Simulation summary

LDA run on alpha-Ti [P6₃/mmc, no. 194], strained +4.5% in shear between [11-20] and [1-100] finished: calculated band-gap energy = 0.00 eV; vs experiment: unstrained Ti (P63/mmc): band gap 0 eV (a metal, no gap)
rev-vdW-DF2 run on Ta₂VC₂ [R-3m, no. 166] finished: volume = 11.9 Å^3/atom
r2SCAN run on full-Heusler YPd₂Sn, at a pressure of 10 GPa finished: cell length a = 6.595 Å, crystallographic density Dx = 9.735 g/cm3, mean nearest-neighbour distance = 2.856 Å, shortest Pd nearest-neighbour distance = 2.856 Å, longest center-to-vertex distance in the Pd coordination polyhedron = 2.856 Å, volume change = -6.805 %; vs experiment: YPd2Sn (Fm-3m) at ambient pressure: a = 6.716 Å (polycrystal, powder X-ray diffraction)
PET-OMat-S (machine-learned potential) run on Be₂Cd₄SeTe₅ [P3m1, no. 156] finished: incompressibility = 40 GPa
MS-B86bl run on In₄RhCu [I422, no. 97] finished: DOS within ~0.2 eV of EF = 0.409 states/eV per atom
r2SCAN run on LuAuO₂ [P6₃/mmc, no. 194] finished: electron band mass = 0.61 m_e
optB88-vdW run on GeCl₃ [R-3, no. 148] finished: calculated lowest direct bandgap = 3.123 eV
HSE06 run on NbNi [P4/mmm, no. 123] finished: stiffness matrix element C44 = 106.6 GPa
r2SCAN run on Ti4TaC4 [I4/m] finished: lowest Γ-point phonon frequency excluding acoustic modes (imaginary reported as negative) = 142.0 cm-1
MS2 run on Hf4CuGa [I422] finished: DOS within ~0.2 eV of EF = 0.994 states/eV per atom
PBEsol run on Nb₁₁Os [Immm, no. 71], at a pressure of 6 GPa finished: lowest Γ-point phonon frequency excluding acoustic modes (imaginary reported as negative) = 119.2 cm-1
PBEsol0 run on ZnO [F-43m, no. 216], -2.4% uniaxial strain parallel to [001] finished: volume = 11.5 Å^3/atom; vs experiment: unstrained ZnO (P63mc): volume 11.90 Å³/atom (293 K, diffraction)
r2SCAN run on Ti₂P₂TeSe [Imm2, no. 44] finished: volume = 17.8 Å^3/atom
rev-vdW-DF2 run on Zr2SSeTe2 [P3m1], -0.5% uniaxial strain along [11-20] finished: DOS within ~0.2 eV of EF = 0.253 states/eV per atom, E_strained − E_unstrained = 0.220 meV/atom, tension-positive uniaxial stress = -0.407 GPa
r2SCAN+D3(BJ)-ATM run on Ca5MgS6 [C2/m] finished: low-frequency dielectric constant = 12.0
PBEsol run on K₂HfCl₂I₄ [C2/m, no. 12], +2.4% uniaxial strain parallel to [001] finished: volume = 36.2 Å^3/atom